BaCuSb2 (P4/nmm), (102) surface
functional: r2SCAN+rVV10
work function φ: 3.91 eV

CdTi₂O₅ (Cmcm)
functional: TASK
computed min. direct gap minus Eg (TASK mGGA): 0.10 eV

ordered HgSn₀.₅Si₀.₅P₂ (I4̄), Znᵢ center
functional: r2SCAN
net cell magnetic moment change ΔM for one added Zn atom: 0.00 μB

HfCo₃Si₂ (C2/m)
functional: r2SCAN
calculated density: 9.02 g/cm³
formation energy with respect to competing phases: 39 meV atom⁻¹
E_coh: 5.55 eV/atom
density of states at the Fermi energy: 0.41 per eV per atom

KLa₁₂Ag₃Ge₄S₂₈(101̄0) surface (P3)
functional: r2SCAN
γ_surf: 0.64 J/m2

Na₃SbTe₃(210) surface (P2₁3)
functional: r2SCAN+rVV10
γ_surf: 0.38 J/m2

WPt(111) surface (Fd3̄m)
functional: r2SCAN
γ_surf: 2.00 J/m2

Ta₃C (C2/m)
functional: r2SCAN
calculated density: 15.31 g/cm³
formation energy with respect to competing phases: 86 meV atom⁻¹
E_coh: 8.31 eV/atom
density of states at the Fermi energy: 0.43 per eV per atom

AgCuZrTe₃ (C2/m)
functional: HSE06
computed minimum direct band gap: 0.85 eV
computed energy gap including spin-orbit interaction: 0.56 eV

SrCdSi₂P₄ (I4̄)
functional: HSE06
computed minimum direct band gap: 1.00 eV
computed energy gap including spin-orbit interaction: 1.00 eV

Sc₃IrO₆ (R3̄), Cuᵢ center
functional: the study of a defect (r2SCAN, against HSE06's band edges)
defect formation energy for a midgap Fermi level, minimized over the allowed atomic chemical potentials: 3.14 eV
interstitial E_f at EF = Eg/2 (elemental chemical potential): 3.02 eV

copper barium tin selenide(100) surface (Ama2)
functional: r2SCAN
γ_surf: 0.45 J/m2

Sc₂InS₄ (C2/m)
functional: r2SCANh
atomic volume: 22.6 Å³ per atom

KClO4 (Pnma)
functional: r2SCAN+rVV10
G-modulus: 12 GPa
E-modulus: 30 GPa

LiI·H₂O (Pmma), scheme: MBD-FI, parts: layers
functional: HSE06 without dispersion (on r2SCAN+rVV10's structures)
HSE06 interlayer binding energy without van der Waals correction: 18.1 meV/Å^2

BaPt(AsO₄)₂ (C2/m)
functional: r2SCAN
DOS effective mass of electrons mde: 5.78 m0
m*_DOS,h: 4.27 m0
closest approach in energy of the next band to the lowest conduction band in the vicinity of the CBM: 0.56 eV
electron effective mass in the lightest direction: 0.71 m0
energy separation between the CBM and the opposite-spin conduction band edge: 0.00 eV
energy separation to the next conduction band at the CBM: 0.82 eV

NdBi₂TiNbO₉(100) surface (P2₁)
functional: r2SCAN
γ_surf: 0.92 J/m2

V₅C₄ (C2/m)
functional: r2SCAN
atomic volume: 9.8 Å³ per atom

MnFe4 (Fmmm)
functional: r2SCAN
calculated density: 7.64 g/cm³
formation energy with respect to competing phases: 86 meV atom⁻¹
E_coh: 4.29 eV/atom
density of states at the Fermi energy: 0.78 per eV per atom

SrMg₂N₂ (P3̄m1)
functional: HSE06
computed minimum direct band gap: 2.91 eV
computed energy gap including spin-orbit interaction: 2.90 eV

La₄PtCu₃ (Pmm2)
functional: r2SCAN
calculated density: 7.74 g/cm³
formation energy with respect to competing phases: 30 meV atom⁻¹
E_coh: 4.57 eV/atom
density of states at the Fermi energy: 0.85 per eV per atom

Mn₁₃Ge₂ (P1̄)
functional: PBEsol
calculated density: 8.74 g/cm³
formation energy with respect to competing phases: 78 meV atom⁻¹
density of states at the Fermi energy: 1.06 per eV per atom

double hexagonal close-packed lanthanum
functional: r2SCAN
atomic volume: 37.3 Å³ per atom
experiment: volume = 37.42 Å³/atom (diffraction)

ordered MgSn₀.₅Ge₀.₅N₂ (Pc)
functional: HSE06
ΔEf: -0.49 eV/atom

HfTaPd₆ (P4/mmm)
functional: r2SCAN
computed VBM–CBM gap: 0.00 eV

Rb2Ba6Sb5HO (I4/mcm), (101) surface
functional: r2SCAN
remark: may be polar
γ_surf: 0.48 J/m2

YMg₃V₄O₁₂ (R3), no spin
functional: r2SCAN
ΔEf: -2.82 eV/atom

Re2Al (I4/mmm), (110) surface
functional: PBEsol
γ_surf: 2.94 J/m2

MgZr₂O₅ (Cmcm)
functional: r2SCAN
high-frequency dielectric constant ε∞ (r2SCAN): 3.72

Y₂Os(001) surface (Pnma)
functional: r2SCAN
remark: on (001), C next to Os and Y, H to Os
r2SCAN CH₄(g) dissociative chemisorption barrier: 0.614 eV
r2SCAN activation energy for dissociation of adsorbed CH₄: 0.76 eV
r2SCAN transition-state energy for CH₄ dissociation: 0.61 eV

K2NiF4-type Rb2MgF4 (I4/mmm)
functional: r2SCAN+rVV10
bulk modulus B: 52 GPa

BiCuP2S6 (P-1)
functional: r2SCAN+rVV10
calculated density: 4.04 g/cm³
formation energy with respect to competing phases: 14 meV atom⁻¹
E_coh: 3.57 eV/atom